DFT results

[DFT-r2SCAN] Ba8LaYS10 [#75]: V/N = 31 Å³ per atom
[DFT-r2SCAN] ordered La2GeS0.5Se0.5 [#65]: V/N = 29 Å³ per atom
[DFT-r2SCAN] NaCaIrH6 [#129], -0.8% biaxial strain parallel to (001): V/N = 10 Å³ per atom
[DFT (LDA)] V2PdLi [#123]: V/N = 13 Å³ per atom
[DFT-PBEsol] PtF3 [#150]: V/N = 16 Å³ per atom
[r²SCAN+SOC] TaMo [#227]: V/N = 17 Å³ per atom
[HSE06+D3] CSe2 [P42/mnm], at 3 GPa, started as P42/mnm: V/N = 25 Å³ per atom
[HSE06+D3(BJ)] P [P2/m]: V/N = 18 Å³ per atom [measured: P (Cmce): volume 19.03 Å³/atom (293 K, diffraction)]